{"compound": "CaCu2Se2", "space_group": "No. 164", "method": "r²SCAN", "formation energy [eV per atom]": -0.98}
{"compound": "IrMoO6Ru", "space_group": "No. 156", "system": "-2.4% biaxial strain parallel to (0001)", "method": "r²SCAN", "cell volume per atom [Å³ per atom]": 9.5}
{"compound": "Co2AgS4", "space_group": "Fd-3m", "system": "at 7.5 GPa", "method": "GGA-PBEsol", "cell volume per atom [Å³ per atom]": 15.0}
{"compound": "YSe", "space_group": "Fm-3m", "system": "on the lattice of YPo", "method": "r²SCAN", "density of electronic states g(E) within roughly 0.2 eV on either side of the Fermi level [states/eV per atom]": 0.769, "average electron speed at the Fermi level [10⁵ m/s]": 6.058}
{"compound": "B2V3", "space_group": "No. 127", "system": "-1.6% biaxial strain parallel to (001)", "method": "SevenNet-l3i5 (machine-learned potential)", "cell volume per atom [Å³ per atom]": 9.8, "lab value": "unstrained B2V3 (P4/mbm): volume 10.02 Å³/atom (diffraction)"}
{"compound": "As2Sn2Te5", "space_group": "No. 164", "system": "-1.5% biaxial strain parallel to (0001)", "method": "HSE", "remark": "doubtful", "calculated bandgap energy [eV]": 0.33}
{"compound": "Al2C2N3V3", "space_group": "No. 160", "method": "N12", "remark": "doubtful: it includes the strain energy of another functional's geometry", "formation energy [eV per atom]": -0.70}
{"compound": "Al4Pt2Ru", "space_group": "No. 12", "method": "GGA-PBEsol", "cell volume per atom [Å³ per atom]": 15.3}
{"compound": "hexagonal Cr2N", "system": "uniaxial strain ∥ [0001]: -1.6%", "method": "GGA-PBEsol", "cell volume per atom [Å³ per atom]": 9.3, "lab value": "unstrained Cr2N (P-31m): volume 9.97 Å³/atom (diffraction)"}
{"compound": "GeLi2PbS3Se", "space_group": "No. 35", "system": "Cm ordering, 44% unlike pairs", "method": "HSE", "theoretical density [g cm⁻³]": 4.424, "⟨d_NN⟩ [Å]": 2.396, "a-axis lattice constant [Å]": 9.198, "lattice constant b [Å]": 9.251, "c-axis lattice parameter [Å]": 8.272}
{"compound": "BrCl5K2Te", "space_group": "No. 107", "system": "uniaxial strain ∥ [100]: -2.4%", "method": "GW (G₀W₀@r2SCAN)", "calculated E_g^dir [eV]": 4.259}
{"compound": "Nb5Cr", "space_group": "Cmmm", "method": "GGA-PBEsol", "cell volume per atom [Å³ per atom]": 16.5}
{"compound": "Cd2SbZr", "space_group": "No. 119", "method": "r²SCAN", "density of electronic states g(E) within roughly 0.2 eV on either side of the Fermi level [states/eV per atom]": 0.478, "average electron speed at the Fermi level [10⁵ m/s]": 4.410, "Hill-averaged shear modulus G_H [GPa]": 39.39, "Young's modulus (Voigt–Reuss–Hill average) [GPa]": 102.6, "stiffness matrix element C11 [GPa]": 122.7, "stiffness matrix element C12 [GPa]": 80.93}
{"compound": "AgCu7O4", "space_group": "No. 12", "method": "r²SCAN", "formation energy [eV per atom]": -0.48}
{"compound": "Co6Ge6Hf", "space_group": "No. 191", "system": "+0.8% biaxial strain parallel to (10-10)", "method": "r²SCAN", "cell volume per atom [Å³ per atom]": 13.0}
{"compound": "simple cubic BaBiO3", "method": "GGA-PBEsol", "theoretical density [g cm⁻³]": 7.917, "⟨d_NN⟩ [Å]": 2.359, "a-axis lattice constant [Å]": 4.357, "minimum distance from Bi to any other atom [Å]": 2.178, "lab value": "BaBiO3 (orthorhombic): density 7.88 g/cm³"}